DFT results

Mo3SSe3Te2 in Cm, 2D slab, number of layers: 2
functional: LDA
remark: doubtful
IP: 5.3 eV

LaTi2TaO8 in I-4m2, (100) face, 7.1 Å thick
functional: PW91
IP: 6.9 eV

Hf2ZrS4Se2 in C2/m, sheet, 1 layer
functional: PBE+D3(BJ)
IP: 5.9 eV

AlBN2, (010)-oriented slab, approximately 10 Å thick, indexed in the unit cell of the ordered structure
functional: r²SCAN
IP: 5.4 eV

wurtzite AlP in P63mc, (11-20) surface, 11.7 Å film
functional: rSCAN
IP: 6.1 eV

GST124 (GeSb2Te4) in R3m, 2D slab, 1L
functional: LDA
remark: doubtful
IP: 4.7 eV

aluminium tantalate (AlTaO4) in C2/m, (110) face, 10.9 Å thick
functional: GGA-PBE
IP: 7.0 eV

InGaSe2 in P-3m1, sheet, 2 layers
functional: PBE+D3(BJ)
remark: doubtful
IP: 5.8 eV

SnBeS2 in Cm, 2D slab, number of layers: 2
functional: PBE+D3(BJ)
remark: doubtful
IP: 6.0 eV

diamond-cubic germanium, (001) face, film thickness: 10.0 Å, termination: H
functional: LDA
IP: 4.5 eV

ZrSn2S6 in C2/m, 2D slab, number of layers: 2
functional: HSE06@PBE
IP: 7.2 eV

InGaAlAs3 in Cm, (010) face, 6.2 Å thick
functional: revPBE
IP: 4.9 eV

2H-WTe2 in P63/mmc, sheet, 3 layers
functional: rev-vdW-DF2
IP: 4.8 eV

CsRbPtCl6 in F-43m, (110) surface, 14.7 Å film
functional: GGA-PBE
IP: 6.8 eV

B1 strontium sulphide, (001) face, 17.7 Å thick
functional: GGA-PBEsol
IP: 4.6 eV

w-aluminum nitride, (11-20) face, 9.4 Å thick
functional: HSE06@PBE
IP: 6.8 eV
expt.: AlN (P63mc): ionisation energy = 9.5 eV (air-exposed epitaxial film, unchanged after sputter and anneal, synchrotron ARUPS)

sphalerite zinc telluride, (110) face, 13.1 Å thick
functional: HSE06@PBE
IP: 5.7 eV
expt.: ionisation energy = 5.76 eV ((110) face)

stishovite (silicon dioxide) in P42/mnm, (001) face, 4.0 Å thick
functional: PW91
IP: 7.0 eV
expt.: SiO2 (amorphous): ionisation energy = 9.4 eV

tetragonal rutile stannic oxide, (100) face, 4.8 Å thick
functional: HSE06@PBE
IP: 9.4 eV
expt.: SnO2 (P42/mnm): ionisation energy = 8.6 eV

TiSnS4 in Imma, (110) face, 5.0 Å thick
functional: HSE03
IP: 6.4 eV

PbSnSe2 in P4/nmm, (100) surface, 6.5 Å film
functional: HSE
IP: 4.7 eV

GaN, (10-10) film, about 14 Å thick, with In for the outermost Ga
functional: r²SCAN
IP: 4.9 eV

Sc2O3 in P-3m1, (0001) surface, 16.6 Å film
functional: LDA
IP: 7.4 eV

beta-silicon nitride, (0001) face, 7.3 Å thick
functional: HSE06@PBE
IP: 6.7 eV